Simulation summary

Task: estimate the PBEsol result for monoclinic Ca$_{3}$BaO$_{4}$ (space group C2/m, no. 12).
Answer: calculated min. direct gap 2.948 eV

When unstrained WO3 (P21/c) is measured, the smallest direct gap is 3.5 eV (direct optical gap, photoelectrochemical).
Q: What does PBE give for ReO3-type tungstic oxide (biaxial ε$_{∥}$ = +0.75%, (001) plane)?
A: The calculated min. direct gap is 1.585 eV.

Task: estimate the PBEsol result for marcasite-type RuAs2 (space group Pnnm) (at 8 GPa).
Answer: calculated min. direct gap 0.848 eV

Experimentally, unstrained TiO2 (rutile, P42/mnm) has a smallest direct gap of 3.2 eV.
Task: estimate the LDA result for rutile TiO2 (space group P42/mnm) (+4.5% shear strain between [100] and [001]).
Answer: calculated min. direct gap 1.827 eV

Q: What does HSEsol give for HfSiO4 (space group F-43m)?
A: The calculated min. direct gap is 6.411 eV.

Q: What does r2SCAN give for monoclinic HfGe$_{2}$Si$_{3}$N$_{8}$ (space group C2, no. 5)?
A: The calculated min. direct gap is 2.562 eV.

Experimentally, unstrained SnO2 (tetragonal, P42/mnm) has a band gap of 3.6 eV.
Q: What does HSEsol give for cassiterite (stannic oxide) (biaxial ε$_{∥}$ = -2%, (001) plane)?
A: The calculated min. direct gap is 2.451 eV.

Q: What does GLLB-SC give for tetragonal WMoO$_{6}$ (space group P4mm, no. 99) (uniaxial strain ε = -2.4% along [110]) (remark: doubtful: the cells may differ in a second way, such as a distortion that only some of them made, so their differences needn't come from the stated change)?
A: The calculated min. direct gap is 1.569 eV.

Q: What does HSE06@PBE give for trigonal Hf$_{2}$N$_{2}$S (space group P$\bar{3}$m1, no. 164)?
A: The calculated min. direct gap is 3.074 eV.

Experimentally, Al0.5In0.5N (alloy, wurtzite, P63mc) has an optical gap of 2.56 eV (film, sputtered on sapphire, degenerate n-type 10^20-10^21 cm-3, Burstein-Moss shifted).
Q: What does HSE06@PBE give for InAlN2 (space group P3m1) (+1% biaxial strain in the (0001) plane, other dimensions held)?
A: The calculated min. direct gap is 2.012 eV.

Task: estimate the PBE0@PBE result for tetragonal HZO (HfZrO$_{4}$) (space group I4$_{1}$/a, no. 88).
Answer: calculated min. direct gap 6.985 eV

Q: What does SCAN give for monoclinic Al$_{3}$In$_{2}$Sc$_{3}$N$_{8}$ (space group Cm, no. 8) (biaxial ε$_{∥}$ = +0.75%, (010) plane)?
A: The calculated min. direct gap is 2.313 eV.

Q: What does optB88-vdW give for orthorhombic ZrTiPb$_{2}$O$_{6}$ (space group Pmm2, no. 25)?
A: The calculated min. direct gap is 2.480 eV.

Task: estimate the r2SCAN result for orthorhombic TiSnSr$_{2}$O$_{6}$ (space group Pmm2, no. 25).
Answer: calculated min. direct gap 3.268 eV

Task: estimate the GLLB-SC result for rhombohedral Al$_{2}$PAs (space group R3m, no. 160) (biaxial ε$_{∥}$ = +2.4%, (0001) plane).
Answer: calculated min. direct gap 3.092 eV

Q: What does GW (G0W0 from PBE) give for tetragonal Hf$_{2}$SrBaO$_{6}$ (space group P4/mmm, no. 123) (at a pressure of 12 GPa)?
A: The calculated min. direct gap is 5.488 eV.

Task: estimate the HSE06@PBE result for InAl7N8 (space group P3m1).
Answer: calculated min. direct gap 2.482 eV

Q: What does HSE06@PBE give for orthorhombic Pb$_{2}$ZrO$_{6}$ (space group C222, no. 21)?
A: The calculated min. direct gap is 3.012 eV.

Q: What does r2SCAN give for monoclinic ZnCdSn$_{2}$O$_{4}$ (space group Cm, no. 8)?
A: The calculated min. direct gap is 1.640 eV.

In the lab, HfO2 (monoclinic, P21/c) shows a smallest direct gap of 5.61 eV (powder, 300 K, diffuse reflectance).
Task: estimate the PW91 result for rutile hafnium dioxide.
Answer: calculated min. direct gap 3.977 eV

Task: estimate the PBE+D3(BJ) result for trigonal Bi$_{3}$As$_{3}$Te$_{4}$Se$_{2}$ (space group P3m1, no. 156).
Answer: calculated min. direct gap 0.156 eV

In experiments on unstrained AlAs (zincblende, F-43m), the smallest direct gap is 3.03 eV (300 K, excitonic gap, high impurity content, photoluminescence).
Q: What does PBE+D3(BJ) give for wurtzite aluminum arsenide (biaxial ε$_{∥}$ = +3%, (0001) plane)?
A: The calculated min. direct gap is 1.146 eV.

Task: estimate the HSE06 result for Al2SbBi (space group R3m).
Answer: calculated min. direct gap 1.078 eV

Q: What does PBE give for monoclinic CaHBO$_{3}$ (space group P2$_{1}$/c, no. 14) (biaxial ε$_{∥}$ = -1%, (001) plane)?
A: The calculated min. direct gap is 4.990 eV.